DD-RSH-CAM predicts that Cs2BaCd2Se4 in C2/m, monoclinic (uniaxial [100] strain of +1.2%) has a calculated electronic band gap of 3.11 eV.
When Al0.5In0.5P (alloy, F-43m) is measured, the smallest direct gap is 2.69 eV (film, 5 K). GW (G0W0@PBEsol) gives CuPt-type InAlP2 (pressure: 6 GPa) a calculated electronic band gap of 1.85 eV.
PBE0 predicts that Pb4ZnS5 in I-4m2, tetragonal has a calculated electronic band gap of 1.64 eV.
HSE06 gives BeZn2STe2 in Imm2, orthorhombic a calculated electronic band gap of 2.16 eV.
HSE06 predicts that CsMg4Sb3 in P4/mmm has a calculated electronic band gap of 1.45 eV.
HSE03+SOC gives ZrTiPd2Cu2In2 in P-4m2, tetragonal a calculated electronic band gap of 0.00 eV.
optB86b-vdW gives Cs4PI in R-3m, rhombohedral a calculated electronic band gap of 0.00 eV.
r2SCAN gives TiWB in Cmcm, orthorhombic a calculated electronic band gap of 0.00 eV.
PBE0 gives BaInFeF6 in P3m1, trigonal a calculated electronic band gap of 3.41 eV.
r2SCAN+SOC gives Y2SnC in R-3m a calculated electronic band gap of 0.00 eV.
HSE06 gives In2TeS in Pmn21, orthorhombic (uniaxial [001] strain of +2%) a calculated electronic band gap of 1.61 eV.
HSE06 gives Ba2CdBiAs in Cmc21, orthorhombic a calculated electronic band gap of 0.41 eV.
LDA gives Sc4SbTe4 in C2/m, monoclinic (-3% strain along [001], no Poisson relaxation) a calculated electronic band gap of 0.00 eV.
HSE06 predicts that Li6AsP in P-3m1 (2 + 2 superlattice) has a calculated electronic band gap of 1.15 eV.
SCAN+rVV10 gives LaPd2Ga in R-3m, rhombohedral (lattice parameters set to LaPd2Sn values) a calculated electronic band gap of 0.00 eV.
In the lab, WSe2 (P63/mmc) shows a band gap of 1.2 eV (n-type). HSE06 predicts that 2H-WSe2 (+4.5% (0001) biaxial strain) has a calculated electronic band gap of 0.85 eV.
PBEsol+SOC predicts that La2BiSb2 in Immm has a calculated electronic band gap of 0.00 eV.
HSE06 gives Ga3Al2N2P3 in R3m a calculated electronic band gap of 0.00 eV.
Measurements on BaO (rocksalt, Fm-3m) find a band gap of 4.0 eV. CAM-B3LYP gives BaO in P63mc, hexagonal a calculated electronic band gap of 6.42 eV.
PBEsol+DMFT predicts that Ru2IrSi3 in P4/mmm, tetragonal has a calculated electronic band gap of 0.00 eV.
HSE06 gives WAlO4 in Cmmm, orthorhombic (-2% (001) biaxial strain) a calculated electronic band gap of 0.00 eV.
HSE06 predicts that MnCoNiCd in F-43m, cubic has a calculated electronic band gap of 0.00 eV.
r2SCAN predicts that BaAlGaSn2 in I-4m2, tetragonal (lattice parameters set to BaMgGaSn2 values) has a calculated electronic band gap of 0.00 eV.
HSE06 gives Al4P2AsSb in Pmm2, orthorhombic (pressure: 1 GPa) a calculated electronic band gap of 1.09 eV.
GW (G0W0@r2SCAN) predicts that Hg2MnZnS2Se2 in P1, triclinic (+1.5% (001) biaxial strain) has a calculated electronic band gap of 1.06 eV.
HSE06@PBE gives RbNaS in P4/nmm, tetragonal a calculated electronic band gap of 3.46 eV.
PBEsol gives ScAuPb in F-43m, cubic (remark: doubtful: the gap is so narrow that the bands may be crossed or inverted) a calculated electronic band gap of 0.07 eV.
HSE06 predicts that K2AgSb in Cmcm, orthorhombic has a calculated electronic band gap of 1.68 eV.
HISS gives AsSb3Se4Te2 in Pm, monoclinic a calculated electronic band gap of 0.64 eV.
HSE06 predicts that RbLiMg3O4 in Cm, monoclinic (lattice parameters set to RbLiCd3O4 values) has a calculated electronic band gap of 4.09 eV.
PBEsol gives Cs2SI3ClBr2 in Fmm2, orthorhombic a calculated electronic band gap of 0.64 eV.
PBEsol+D3 gives In2Sb2Te5Se in Pm, monoclinic a calculated electronic band gap of 0.00 eV.